First-principles data

PET-OMat-S (machine-learned potential) predicts that RbCaSbBr6 [P-31m] has a shear modulus (Hill average) of 4.48 GPa, a Young's modulus (Hill average) of 11.95 GPa, a highest zone-centre vibration of the computed cell of 237.3 cm⁻¹, an energy relative to the P312 order of 66.65 meV/atom, a Poisson's ratio (Hill average) of 0.332 and a longitudinal speed of sound in a polycrystal of 2.300 km/s.
EAM (force field) gives intermetallic ZrNi7 [P-6m2, #187] a shear modulus (Hill average) of 61.44 GPa, a Young's modulus (Hill average) of 163.3 GPa, an elastic constant C11 of 264.9 GPa, an elastic constant C12 of 132.8 GPa, an elastic constant C13 of 91.98 GPa and an elastic constant C33 of 272.1 GPa.
SevenNet-0 (machine-learned potential) predicts that Rb3SiTe3 [C2/m, #12] has a shear modulus (Hill average) of 5.32 GPa, a Young's modulus (Hill average) of 13.59 GPa, a Poisson's ratio (Hill average) of 0.279, a longitudinal speed of sound in a polycrystal of 2.171 km/s, a transverse speed of sound in a polycrystal of 1.203 km/s and an elastic Debye temperature of 113.8 K.
PBEsol gives the potassium nickel chloride K2NiCl5 [I4mm, #107] a shear modulus (Hill average) of 6.18 GPa, a Young's modulus (Hill average) of 16.37 GPa, an elastic constant C11 of 24.92 GPa, an elastic constant C12 of 11.51 GPa, an elastic constant C13 of 12.28 GPa and an elastic constant C33 of 19.49 GPa.
N12 gives Cs2MnF4 [I4/mmm] a shear modulus (Hill average) of 15.98 GPa, a Young's modulus (Hill average) of 41.35 GPa, an elastic constant C11 of 63.15 GPa, an elastic constant C12 of 24.95 GPa, an elastic constant C13 of 20.17 GPa and an elastic constant C33 of 47.72 GPa.
PET-OMAD-S (machine-learned potential) predicts that SrAg2GeS2Se2 [P21212, #18] has a shear modulus (Hill average) of 15.23 GPa, a Young's modulus (Hill average) of 40.80 GPa, a highest zone-centre vibration of the computed cell of 367.9 cm⁻¹, an energy relative to the C2 order of 2.981 meV/atom, a Poisson's ratio (Hill average) of 0.339 and a longitudinal speed of sound in a polycrystal of 3.424 km/s.
PBEsol gives MgHg3STe3 [Pmm2, #25] (remark: doubtful: differences from other cells or methods may come from unequal k-meshes, smearings or other settings) a shear modulus (Hill average) of 14.09 GPa and a Young's modulus (Hill average) of 38.11 GPa.
MACE-MPA-0 (machine-learned potential) gives K2TaBr6 [Fm-3m] a shear modulus (Hill average) of 3.75 GPa, a Young's modulus (Hill average) of 9.92 GPa, an elastic constant C11 of 11.79 GPa, an elastic constant C12 of 8.19 GPa, an elastic constant C44 of 6.10 GPa and a Poisson's ratio (Hill average) of 0.324.
MACE-MPA-0 (machine-learned potential) predicts that Sc4IrCoFe2 [R-3m] has a shear modulus (Hill average) of 51.62 GPa, a Young's modulus (Hill average) of 136.3 GPa, an elastic constant C11 of 192.8 GPa, an elastic constant C12 of 91.19 GPa, an elastic constant C13 of 95.41 GPa and an elastic constant C33 of 185.4 GPa.
MACE-MPA-0 (machine-learned potential) gives the manganese silver tin telluride Mn2AgSnTe4 [I-42m, #121] a shear modulus (Hill average) of 7.06 GPa, a Young's modulus (Hill average) of 19.83 GPa, a Poisson's ratio (Hill average) of 0.405, a longitudinal speed of sound in a polycrystal of 2.950 km/s, a transverse speed of sound in a polycrystal of 1.177 km/s and an elastic Debye temperature of 122.0 K.
Experiment gives CdS (P63mc) a shear modulus of 15 GPa, a Young's modulus of 42 GPa and a Poisson's ratio of 0.364 (isotropic average of measured elastic constants). Stillinger-Weber (force field) predicts that zinc-blende CdS has a shear modulus (Hill average) of 41.66 GPa, a Young's modulus (Hill average) of 101.8 GPa, an elastic constant C11 of 108.0 GPa, an elastic constant C12 of 37.56 GPa, an elastic constant C44 of 46.59 GPa and a Poisson's ratio (Hill average) of 0.222.
When HgSe (F-43m) is measured, the shear modulus is 14.8 GPa (isotropic average of measured elastic constants), the C11 is 62.2 GPa (ultrasonic wave velocities), the C12 is 46.4 GPa (ultrasonic), the C44 is 22.7 GPa (zinc blende, 292 K, ultrasound) and the Poisson's ratio is 0.361 (isotropic average of measured elastic constants). r2SCAN gives tiemannite (HgSe) a shear modulus (Hill average) of 13.72 GPa, a Young's modulus (Hill average) of 37.72 GPa, an elastic constant C11 of 59.50 GPa, an elastic constant C12 of 45.29 GPa, an elastic constant C44 of 21.29 GPa and a Poisson's ratio (Hill average) of 0.374.
PET-OMAD-S (machine-learned potential) gives Sb4As2SeS2 [P1, #1] (P1 configuration) a shear modulus (Hill average) of 13.75 GPa, a Young's modulus (Hill average) of 32.60 GPa, a highest zone-centre vibration of the computed cell of 258.4 cm⁻¹, an energy relative to the C2/m order of -3.967 meV/atom, a Poisson's ratio (Hill average) of 0.185 and a longitudinal speed of sound in a polycrystal of 2.578 km/s.
MACE-MPA-0+D3(BJ) (machine-learned potential) gives Cs3AsO4 [Imm2] a shear modulus (Hill average) of 8.14 GPa, a Young's modulus (Hill average) of 22.08 GPa, a Poisson's ratio (Hill average) of 0.355, a longitudinal speed of sound in a polycrystal of 2.802 km/s, a transverse speed of sound in a polycrystal of 1.327 km/s and an elastic Debye temperature of 153.8 K.
r2SCAN gives ordered Al0.25Ga0.75N [Pmm2, #25] a shear modulus (Hill average) of 115.7 GPa, a Young's modulus (Hill average) of 290.8 GPa, a Poisson's ratio (Hill average) of 0.257, a Vickers hardness (empirical estimate) of 17.47 GPa and a longitudinal speed of sound in a polycrystal of 8.070 km/s.
PET-OMat-S (machine-learned potential) gives intermetallic Pt3Cu7 [Cm, #8] a shear modulus (Hill average) of 45.94 GPa, a Young's modulus (Hill average) of 126.2 GPa, a Poisson's ratio (Hill average) of 0.373, a longitudinal speed of sound in a polycrystal of 4.173 km/s, a transverse speed of sound in a polycrystal of 1.875 km/s and an elastic Debye temperature of 267.1 K.